Cd$_5$HgSe$_4$Te$_2$ (P3m1) was studied in r2SCAN+rVV10, where its average volume per atom equals 30.5 Å^3/atom.

Nb$_2$VRh (P4/mmm) was studied in DFT-PBEsol, where its average volume per atom equals 15.4 Å^3/atom.

Within HSE12s, TaNb2N3 (Amm2) is found to have an average volume per atom of 10.6 Å^3/atom.

When unstrained Al4CO4 (Cmc21) is measured, the volume is 12.46 Å³/atom (diffraction). Al4CO4 (Cmc21) (-1% uniaxial strain along [010]) was studied in DFT-r2SCAN, where its average volume per atom equals 12.3 Å^3/atom.

Within rVV10, HfSSe (P3m1) (under biaxial strain of -2% in the (0001) plane) is found to have an average volume per atom of 23.5 Å^3/atom.

BiAlSb$_2$S$_6$ (R3m) was studied in rVV10, where its average volume per atom equals 23.9 Å^3/atom.

When SrTl (Pm-3m) is measured, the volume is 32.92 Å³/atom (diffraction). SrTl (Pm$\bar{3}$m) was studied in DFT-PBEsol (remark: doubtful), where its average volume per atom equals 32.6 Å^3/atom.

Sn$_2$MnTe$_4$ (C2/m) was studied in HISS (remark: doubtful: it relaxed to a cell whose proportions differ from the given one's by over 8%), where its average volume per atom equals 31.1 Å^3/atom.